First-principles data

VPtSSe3 (space group Pm)
functional: DFT (LDA)
highest spin magnetic moment among all atomic sites: 0.864 Bohr magnetons

HfV6Al6 (space group P6/mmm)
functional: DFT-PBE
highest spin magnetic moment among all atomic sites: 0.000 Bohr magnetons

Ag₂GaVTe₄ (space group I4̄)
functional: DFT-PBE
highest spin magnetic moment among all atomic sites: 1.774 Bohr magnetons

CoHfO₃ (space group R3̄)
functional: DFT-r2SCAN
highest spin magnetic moment among all atomic sites: 2.579 Bohr magnetons

CuAlCr4S8 (space group F-43m), +1% biaxial strain in the (111) plane
functional: DFT (LDA)
highest spin magnetic moment among all atomic sites: 3.022 Bohr magnetons
measured: unstrained CuAlCr4S8 (F-43m): ordered moment = 2.2 μB (for Cr, 2 K, powder neutron diffraction)

NaCuMnF₆ (space group P4₂nm)
functional: DFT-r2SCAN
highest spin magnetic moment among all atomic sites: 3.770 Bohr magnetons

Rb₃RuF₆ (space group I4/mmm)
functional: DFT-PBEsol
highest spin magnetic moment among all atomic sites: 0.824 Bohr magnetons

Ba₂FeTeO₆ (space group Fm3̄m)
functional: DFT-PBEsol
highest spin magnetic moment among all atomic sites: 3.676 Bohr magnetons

BiCo₇O₁₂ (space group Im3̄)
functional: DFT-r2SCAN
highest spin magnetic moment among all atomic sites: 1.880 Bohr magnetons

CdMnTe₂ (space group Cmmm), biaxial ε_∥ = -1%, (100) plane
functional: DFT-PBEsol
highest spin magnetic moment among all atomic sites: 4.398 Bohr magnetons

YNiAl₄ (space group Cmcm)
functional: DFT-PBE
highest spin magnetic moment among all atomic sites: 0.000 Bohr magnetons

Fe₂AsO₅ (space group I4₁/amd), keeping the Fe₂PO₅ lattice
functional: DFT-PBEsol
highest spin magnetic moment among all atomic sites: 3.610 Bohr magnetons

crednerite CuMnO₂, under +5.4% shear between [001] and [010]
functional: PBE+U
remark: not the ground state
highest spin magnetic moment among all atomic sites: 3.820 Bohr magnetons
measured: unstrained CuMnO2 (C2/m): ordered moment = 3.03 μB (for Mn, 4 K, neutron powder diffraction)

SrV₄O₁₀ (space group P1̄)
functional: PBE+U
highest spin magnetic moment among all atomic sites: 1.010 Bohr magnetons

Hf₃Cr₂In₃ (space group P6₃/mcm)
functional: DFT-PBE
highest spin magnetic moment among all atomic sites: 2.860 Bohr magnetons

InFe₃O₆ (space group R3)
functional: PW91+U
highest spin magnetic moment among all atomic sites: 4.305 Bohr magnetons